First-principles data

Zn3S2Se in P3m1 (+2% biaxial strain in the (0001) plane, other dimensions held) was studied in PET-OMat-S (machine-learned potential), where its E(ε) − E(0) equals 7.858 meV per atom and its avg. in-plane stress (+ = tension) equals 2.824 GPa.

cubic perovskite BaTiO₃ (-2.4% uniaxial deformation along [110]) was studied in GGA-PBEsol (remark: doubtful: the result may have an error that comes from the set-up or the analysis), where its CBM effective mass equals 0.56 m0. When unstrained BaTiO3 (phase not stated) is measured, the electron mass is 10 m_e (smallest effective mass, slightly oxygen-deficient).

Within r²SCAN, rock-salt PbTe is found to have an average volume per atom of 35 Å³ per atom. Measurements on it find a volume of 33.73 Å³/atom (diffraction).

Within GGA-PBEsol, ordered Zr₀.₅Ti₀.₅Si in No. 31 (biaxially strained by +2% in the (010) plane) is found to have a computed energy gap of 0.0 eV.

Within PET-MAD-S 1.6 (machine-learned potential), TiMo₂NbSi₄ in No. 25 is found to have a polycrystalline shear modulus in the Voigt-Reuss-Hill approximation of 74.16 GPa, a Young's modulus E in the Hill approximation of 193.8 GPa, a Poisson's ratio from the Hill-averaged bulk and shear moduli of 0.306, a polycrystalline longitudinal sound velocity of 6.550 km s⁻¹, an isotropic aggregate V_S of 3.460 km s⁻¹ and a Θ_D (elastic) of 467.9 K.

MgCdMnO₃ in No. 156 was studied in GGA-PBEsol, where its average volume per atom equals 14 Å³ per atom.

Within DFT-LDA, AsSb₃Se₂Te₄ in No. 160 is found to have a computed energy gap of 0.0 eV.

Cu₃SbS₄ in No. 217 (lattice fixed to that of Na₃SbS₄) was studied in GGA-PBEsol, where its DOS within ~0.2 eV of E_F equals 0.679 states/eV per atom.

Within DFT-LDA, ordered Sn₀.₅Ge₀.₅S in No. 8 is found to have a B_0 of 55 GPa.

Pb₃Sn₂ZnS₆ in No. 99 (at p = 0.5 GPa) was studied in r²SCAN, where its a-axis lattice constant equals 4.124 Å, its lattice parameter c equals 17.41 Å, its mass density equals 6.265 g/cc, its mean distance to the closest neighbouring atom equals 2.637 Å, its min. Sn–1NN distance equals 2.697 Å and its longest Sn bond length in the first coordination shell equals 2.917 Å.

B₂Al₅P₂As₅ in No. 160 was studied in GGA-PBE, where its heat of formation equals -0.2 eV/atom.

Within GGA-PBE, MgMnTe₂ in No. 160 (remark: not the ground state) is found to have a hole effective mass (harmonic mean over directions) of 0.282 m0 and a maximum atom-resolved spin moment of 4.311 Bohr magnetons.

Within vdW-DF-cx, CdHgSSe in No. 156 is found to have a heat of formation of -0.5 eV/atom.

Within GGA-PBE, Au₂CuSn₃ in No. 12 (biaxially strained by +0.5% in the (001) plane) is found to have a computed energy gap of 0.0 eV.

Within GGA-PBEsol, LiInHf₂O₆ in No. 146 is found to have a CBM effective mass of 0.50 m0.

hexagonal diamond Si in P63/mmc (+2.4% biaxial strain in the (0001) plane) was studied in SCC-DFTB (tight binding), where its E(ε) − E(0) equals 15.89 meV per atom and its avg. in-plane stress (+ = tension) equals 5.035 GPa.

Ru₂Co₄NiPt in No. 10 (biaxially strained by +3% in the (010) plane, cell otherwise fixed) was studied in GGA-PBE, where its mean distance to the closest neighbouring atom equals 2.602 Å, its min. Pt–1NN distance equals 2.608 Å and its longest Pt bond length in the first coordination shell equals 2.756 Å.

BaHg₂PAs in No. 99 was studied in r²SCAN, where its heat of formation equals -0.4 eV/atom.

NaCl-type ScAs (biaxially strained by -2% in the (001) plane) was studied in GGA-PBE, where its lowest zone-center optical phonon frequency (negative if imaginary) equals 222.9 cm-1.

NbTiO₄ in No. 65 was studied in GGA-PBE, where its mass density equals 4.997 g/cc, its mean distance to the closest neighbouring atom equals 2.003 Å, its a-axis lattice constant equals 6.683 Å, its unit-cell edge length b equals 6.825 Å, its lattice parameter c equals 2.984 Å and its mean distance between the niobium site and the 6 closest atoms equals 2.040 Å.

Within GGA-PBEsol, NbMnCoAl in No. 216 (biaxially strained by -1.5% in the (001) plane) is found to have a lowest zone-center optical phonon frequency (negative if imaginary) of 222.6 cm-1.

γ-TiH in P42/mmc was studied in rev-vdW-DF2, where its average volume per atom equals 10 Å³ per atom.

ordered Sn₀.₇₅Ge₀.₂₅O₂ in No. 8 was studied in GGA-PBE (remark: doubtful: it includes the strain energy of another functional's geometry), where its heat of formation equals -1.3 eV/atom.

HfNbN₂ in No. 187 (-1% uniaxial deformation along [11-20]) was studied in GGA-PBE, where its average volume per atom equals 11 Å³ per atom.

Ag₂TaNbO₆ in No. 146 was studied in GGA-PBEsol, where its computed energy gap equals 1.9 eV.

ottemannite Sn2S3 in Pnma (+3% biaxial strain in the (010) plane) was studied in rVV10, where its a-axis lattice constant equals 9.298 Å, its unit-cell edge length b equals 3.810 Å, its lattice parameter c equals 14.49 Å, its mass density equals 4.318 g/cc, its mean distance to the closest neighbouring atom equals 2.618 Å and its min. Sn–1NN distance equals 2.573 Å. Measurements on Sn2S3 (Pnma) find a = 8.878, b = 3.751, c = 14.02 Å (diffraction, on the paper's own axes). Measurements on unstrained Sn2S3 (ottemannite, Pnma) find a density of 4.806 g/cm³ (calculated from X-ray cell).

Within PBE+D3(BJ), Nb₃VS₈ in No. 25 is found to have a DOS within ~0.4 eV of E_F of 0.582 states/eV per atom, a near-E_F spin polarization of -9.96 % and a maximum atom-resolved spin moment of 0.860 Bohr magnetons.

Within SevenNet-l3i5 (machine-learned potential), Mg3ZnO4 in Pm-3m is found to have a B_0 of 154 GPa.

KAuO in No. 194 was studied in GGA-PBEsol, where its computed energy gap equals 0.0 eV.

cubic KNbO₃ was studied in GW (G₀W₀@PBE), where its computed energy gap equals 2.4 eV.

Within vdW-DF-cx, Sn₅O₆ in No. 14 (+3.6% uniaxial deformation along [001]) is found to have a CBM effective mass of 0.64 m0.

Within PET-OMat-S (machine-learned potential), hexagonal Eu₂O₃ is found to have an average volume per atom of 15 Å³ per atom. In experiments on Eu2O3 (Ia-3), the volume is 16.05 Å³/atom (diffraction).